1. bismuth sulfobromide (BiSBr) (space group P2₁/m, #11), under biaxial strain of -1.6% in the (100) plane: r²SCAN+D4+SOC computed direct band gap 1.411 eV [experiment: BiSBr (Pnma): smallest direct gap 2.03 eV (film, photothermal deflection spectroscopy)]
2. LuNa2GaS4 (space group I-4): MS-PBEl computed direct band gap 3.506 eV